Simulation summary

[PW91] Au2S (space group Pn-3m, no. 224), biaxial ε∥ = -1%, (001) plane: average volume per atom = 25.6 Å^3/atom [experiment: unstrained Au2S (Pn-3m): volume = 21.09 Å³/atom (diffraction)]
[DFT (PBEsol)] calcite-type BO3Sc, pressure: 3 GPa: average volume per atom = 9.8 Å^3/atom [experiment: BO3Sc (R-3c) at ambient pressure: volume = 9.93 Å³/atom (diffraction)]
[PET-OMat-S (machine-learned potential)] Li (space group Im-3m), -1.5% biaxial strain in the (111) plane: average volume per atom = 19.7 Å^3/atom [experiment: unstrained Li (Im-3m): volume = 21.61 Å³/atom (293 K, diffraction)]
[DFT (PBE)] B3InN4 (space group P-43m, no. 215): average volume per atom = 8.2 Å^3/atom
[DFT (PBEsol)] cubic CdS (space group F-43m, no. 216), pressure: 6 GPa: average volume per atom = 22.9 Å^3/atom [experiment: CdS (F-43m) at ambient pressure: volume = 24.81 Å³/atom (diffraction)]
[DFT-LDA] SrSn3Te4 (space group Pm-3m): average volume per atom = 31.5 Å^3/atom
[PET-OMAD-S (machine-learned potential)] BaH2 (space group Fm-3m, no. 225): average volume per atom = 20.2 Å^3/atom [experiment: BaH2 (Pnma): volume = 18.54 Å³/atom (diffraction)]
[r2SCAN meta-GGA] Ga2AlP2N (space group I-4m2): average volume per atom = 17.2 Å^3/atom
[PET-MAD-S 1.6 (machine-learned potential)] CuLuS2 (space group P3m1, no. 156): average volume per atom = 19.4 Å^3/atom [experiment: CuLuS2 (Pnma): volume = 20.06 Å³/atom (diffraction)]
[r2SCAN meta-GGA] alpha-Ti (space group P63/mmc, no. 194): average volume per atom = 17.3 Å^3/atom [experiment: volume = 17.66 Å³/atom (diffraction)]
[EAM (force field)] TaW2 (space group I4/mmm, no. 139): average volume per atom = 16.4 Å^3/atom
[SevenNet-0 (machine-learned potential)] hcp Cd (space group P63/mmc, no. 194), pressure: 4 GPa (remark: doubtful: the cell's symmetry or starting geometry may have kept it from a lower structure): average volume per atom = 21.0 Å^3/atom [experiment: Cd (P63/mmc) at ambient pressure: volume = 21.59 Å³/atom (diffraction)]
[DFT (PBEsol)] BiRbS2 (space group R-3m, no. 166): average volume per atom = 28.0 Å^3/atom
[r2SCAN meta-GGA] CY2 (space group R-3m, no. 166): average volume per atom = 23.2 Å^3/atom [experiment: volume = 22.71 Å³/atom (diffraction)]
[r2SCAN meta-GGA] hexagonal PdTe, biaxial ε∥ = -0.75%, (0001) plane: average volume per atom = 21.6 Å^3/atom [experiment: unstrained PdTe (P63/mmc): volume = 21.17 Å³/atom (diffraction)]
[DFT (PBEsol)] half-Heusler ScNiSb (space group F-43m), +0.75% biaxial strain in the (001) plane: average volume per atom = 18.5 Å^3/atom
[DFT-LDA] 2H-S2Sn (space group P-3m1, no. 164), pressure: 1.5 GPa: average volume per atom = 20.9 Å^3/atom
[MEAM (force field)] hexagonal close-packed Mg, pressure: 4 GPa: average volume per atom = 21.2 Å^3/atom [experiment: Mg (P63/mmc) at ambient pressure: volume = 23.79 Å³/atom (diffraction)]
[DFT (PBE)] zinc-blende SiGe (space group F-43m): average volume per atom = 22.1 Å^3/atom
[PET-OMat-S (machine-learned potential)] zinc blende CdSe, pressure: 1 GPa: average volume per atom = 29.3 Å^3/atom [experiment: CdSe (P63mc) at ambient pressure: volume = 28.05 Å³/atom (diffraction)]
[AM05] rhombohedral GeTe, pressure: 2 GPa: average volume per atom = 25.3 Å^3/atom [experiment: GeTe (Fm-3m) at ambient pressure: volume = 27.16 Å³/atom (diffraction)]
[DFT (PBEsol)] spinel MgGa2O4 (space group Fd-3m): average volume per atom = 10.5 Å^3/atom
[DFT (PBEsol)] Ba2SrAl3Ge3H3 (space group R3): average volume per atom = 20.0 Å^3/atom
[GFN1-xTB (tight binding)] B2NAs (space group P-4m2): average volume per atom = 9.6 Å^3/atom